Computed values

Crystal	Symmetry	Case	Functional	Computed bandgap [eV]	measured
triclinic AsFO	P-1	pressurized to 4 GPa	DD-RSH-CAM	6.21	-
orthorhombic AgAlSc₂	Cmcm	-	HSE06	0.00	-
trigonal Cd₄S₇SeZn₄	P3m1	fixed Mg₄Zn₄S₇Se cell	LDA	0.79	-
trigonal BiSSbSe₂	P3m1	fixed InSbSSe₂ cell	r2SCAN+D3(BJ)	0.19	-
orthorhombic Ag₃Al₅	Fmm2	-	HSE06	0.00	-
orthorhombic As₆Ga₅In	Pmm2	-	HSE06	1.08	-
orthorhombic Pd₅Ta	Cmmm	ε_biax = +0.8% in the (010) plane	r2SCAN+D3(BJ)+SOC	0.00	-
orthorhombic GaIn₃P₄	Amm2	-	PBEsol	0.77	In0.75Ga0.25P (P63mc): band gap 1.6 eV (nanostructure, 10 K, photoluminescence assigned to band-to-band emission)
Sr2Cu	Pnnm	on the lattice of Sr2Au	MS-PBEl	0.00	-
monoclinic S₄SeSn	P2/m	pressurized to 2 GPa	rVV10	0.75	-
tetragonal AsCa₂Na₂P	P4mm	-	r2SCANh	2.12	-
tetragonal titanium disulfide	I4₁/amd	-	r2SCAN	0.00	TiS2 (CdI2 type, P-3m1): band gap 0.3 eV (single crystal)
orthorhombic AsGa₄P₂Sb	Pmm2	fixed Al₄P₂AsSb cell	HSE06@PBE	1.07	-
BaPdSi3	I4mm	-	HSE06	0.00	-
stannite Cu₂HgSnTe₄	-	+2.25% [110]/[001] shear strain	HSE06	0.34	-
hexagonal Cu₂Ni₃Y	P6/mmm	-	HISS	0.00	-